Computed values

trigonal La$_2$BiI$_2$ (No. 164) | vdW-DF-cx | volume: 39 Å³/atom
spinel MgRh$_2$O$_4$ | r2SCAN | volume: 11 Å³/atom [lab value: volume = 11.08 Å³/atom (diffraction)]